Calculated properties

GeTe$_{4}$Zr (#36) by DFT (PBEsol) -> atomic volume 28.6 A^3/atom [measured: volume 29.04 Å³/atom (150 K, diffraction)]
CInTi$_{2}$ (#194) by r²SCAN+D4 -> atomic volume 14.9 A^3/atom
rock-salt CaO (Fm-3m) by rVV10 -> atomic volume 14.0 A^3/atom [measured: volume 13.92 Å³/atom (298 K, diffraction)]
δ-AuSn (#194) by MS2 -> atomic volume 22.9 A^3/atom [measured: volume 22.35 Å³/atom (diffraction)]
cubic strontium titanium trioxide (#221) by DFT (PBEsol) -> atomic volume 11.8 A^3/atom [measured: volume 11.85 Å³/atom (diffraction)]
AuGeY (#186) by revPBE+D3 -> atomic volume 20.1 A^3/atom [measured: volume 20.52 Å³/atom (diffraction)]
Co2FeGa (Fm-3m) by vdW-DF3-opt2 -> atomic volume 11.4 A^3/atom [measured: volume 11.80 Å³/atom (diffraction)]
alpha-germanium(II) selenide by LAK -> atomic volume 27.7 A^3/atom [measured: volume 22.91 Å³/atom (diffraction)]
ClF$_{6}$Na$_{3}$Sn$_{2}$ (#167) by HSE06 hybrid DFT -> atomic volume 17.8 A^3/atom
Ag3VO4 (C2/c) by r²SCANh -> atomic volume 14.6 A^3/atom [measured: volume 14.55 Å³/atom (153 K, diffraction)]
gamma-copper monobromide (#216) by DFT (PBEsol) -> atomic volume 21.8 A^3/atom [measured: volume 23.03 Å³/atom (diffraction)]
disodium trititanate (#11) by PET-OMATPES (a learned potential that was trained on r²SCAN), at its own relaxed structure and not DFT's -> atomic volume 12.1 A^3/atom [measured: volume 12.16 Å³/atom (diffraction)]
Mn$_{3}$O$_{8}$Ta$_{2}$ (#88) by BLYP -> atomic volume 12.8 A^3/atom [measured: volume 11.81 Å³/atom (100 K, diffraction)]
sodium bromate (#198) by vdW-DF3-opt2 -> atomic volume 14.8 A^3/atom [measured: volume 15.09 Å³/atom (diffraction)]
UB2 (P6/mmm) by PET-OMat (a learned potential that was trained on PBE), at its own relaxed structure and not DFT's -> atomic volume 11.0 A^3/atom [measured: volume 11.28 Å³/atom (diffraction)]
clinopyroxene CrGe$_{2}$LiO$_{6}$ (#14) by revPBE+D3 -> atomic volume 10.9 A^3/atom [measured: volume 10.79 Å³/atom (295 K, diffraction)]
L21 Ni$_{2}$SnV by r²SCAN+rVV10 -> atomic volume 13.5 A^3/atom [measured: volume 13.74 Å³/atom (diffraction)]
L10 iron platinum (#123) by PBE+D3 -> atomic volume 13.5 A^3/atom [measured: volume 13.70 Å³/atom (diffraction)]
KBaB5O9 (P21/c) by r2SCAN meta-GGA -> atomic volume 12.6 A^3/atom [measured: volume 12.29 Å³/atom (296 K, diffraction)]
wolframite-type magnesium molybdate by PBE0 -> atomic volume 10.8 A^3/atom [measured: MgMoO4 (C2/m): volume 13.23 Å³/atom (293 K, diffraction)]
aluminium (#225) by DFT (PBEsol) -> atomic volume 16.2 A^3/atom [measured: volume 16.41 Å³/atom (diffraction)]
Cs$_{2}$PdSe$_{8}$ (#142) by PBE0 -> atomic volume 35.4 A^3/atom
tetragonal dimanganese antimonide by AM05 -> atomic volume 14.9 A^3/atom [measured: volume 18.17 Å³/atom (diffraction)]
cadmium tetraphosphide (#14) by r²SCAN+rVV10 -> atomic volume 20.4 A^3/atom [measured: volume 20.67 Å³/atom (diffraction)]
thallium arsenic selenide (#160) by rVV10 -> atomic volume 30.3 A^3/atom [measured: volume 28.50 Å³/atom (diffraction)]
Hf2InC MAX phase (P63/mmc) by r2SCAN meta-GGA -> atomic volume 17.6 A^3/atom
rock-salt rubidium iodide by MACE-MPA-0 (a learned potential that was trained on PBE), at its own relaxed structure and not DFT's -> atomic volume 51.7 A^3/atom [measured: volume 49.47 Å³/atom (diffraction)]
Sn$_{3}$Y$_{5}$ (#193) by DFT (PBEsol) -> atomic volume 27.6 A^3/atom [measured: volume 28.03 Å³/atom (diffraction)]
orthorhombic OsB2 (Pmmn) by SCAN -> atomic volume 9.0 A^3/atom [measured: volume 9.18 Å³/atom (diffraction)]
Ba4Ru3O10 (Cmce) by vdW-DF-cx -> atomic volume 14.4 A^3/atom
potassium orthotungstate (#12) by revTPSS -> atomic volume 18.9 A^3/atom [measured: volume 18.36 Å³/atom (diffraction)]
perite (BiClO$_{2}$Pb) by DFT (PBE) -> atomic volume 20.6 A^3/atom [measured: volume 19.49 Å³/atom (diffraction)]